Pa3Si (Pm-3m) by GGA-PBE -> V/N 22.1 Å³/atom
Tl2AlTeI3 (P21) by r²SCAN+rVV10 -> V/N 39.1 Å³/atom
Eu2Cu4As5 (I4/mmm) by r2SCAN meta-GGA -> V/N 18.8 Å³/atom
Cs2W3P3 (P-6m2) by GGA-PBE -> V/N 27.2 Å³/atom
NbIO6 (P312) by r²SCAN+D4 -> V/N 14.9 Å³/atom
trigonal dilithium hexafluorozirconate by r²SCAN+rVV10 -> V/N 10.8 Å³/atom; vs experiment: volume = 11.12 Å³/atom (diffraction)
U3Cu4Ge4 (Immm) by r2SCAN meta-GGA -> V/N 18.1 Å³/atom
NaRa3SbO6 (R-3c) by r2SCAN meta-GGA -> V/N 17.7 Å³/atom
CaThN2 (I41/amd) by r2SCAN meta-GGA -> V/N 16.7 Å³/atom
Si2(CN2)N2 (Aea2) by r2SCAN meta-GGA -> V/N 13.2 Å³/atom
MgTaAsS (P63mc), non-spin-polarized by r2SCAN meta-GGA -> V/N 17.4 Å³/atom
Cs3Ir2Br9 (P-3m1) by r²SCAN+rVV10 -> V/N 31.1 Å³/atom
HfBrCl (R-3m) by HSE06+D3 -> V/N 21.5 Å³/atom
chrysoberyl (beryllium aluminum oxide) by r2SCAN meta-GGA -> V/N 8.1 Å³/atom; vs experiment: volume = 8.14 Å³/atom (diffraction)
TaS2Cl2 (C2/m) by HSE06+D3 -> V/N 20.5 Å³/atom
ErCr4Al8 (I4/mmm) by r2SCAN meta-GGA -> V/N 16.1 Å³/atom
NaAs4O6Cl (P6/mmm) by optB86b-vdW -> V/N 17.2 Å³/atom
Cd2SeS (Pmc21) by r²SCAN+rVV10 -> V/N 26.7 Å³/atom
KLuO2 (R-3m) by r2SCAN meta-GGA -> V/N 15.2 Å³/atom
AcPtP (P63/mmc) by r2SCAN meta-GGA -> V/N 22.8 Å³/atom
ScInO3 (Ibca) by r2SCAN meta-GGA -> V/N 12.5 Å³/atom
MgAl2Se4 (R-3m) by HSE06+D3 -> V/N 22.9 Å³/atom
Sr8Mn8O21 (P2/m) by r²SCAN+U -> V/N 12.2 Å³/atom
Ni2ZrGa (P63/mmc) by r2SCAN meta-GGA -> V/N 14.4 Å³/atom; vs experiment: Ni2ZrGa (Fm-3m): volume = 14.21 Å³/atom (diffraction)
CuW3S4 (P-1), no spin by r2SCAN meta-GGA -> V/N 17.1 Å³/atom
Ba2CuNiN2 (P21/m), non-spin-polarized by r2SCAN meta-GGA -> V/N 20.6 Å³/atom
BeTe (F-43m) by HSE06 hybrid DFT -> V/N 22.4 Å³/atom
Sr3O(OH)4 (R-3m) by vdW-DF-cx -> V/N 13.2 Å³/atom
ScNi4Pd (F-43m) by GGA-PBE -> V/N 13.0 Å³/atom
Ca2DySi3 (Cmcm) by r2SCAN meta-GGA -> V/N 22.8 Å³/atom
Ca2Rh5B4 (Fmmm) by r2SCAN meta-GGA -> V/N 13.6 Å³/atom; vs experiment: volume = 13.54 Å³/atom (diffraction)
cubic double perovskite lead scandium antimonate by r²SCAN+rVV10 -> V/N 13.2 Å³/atom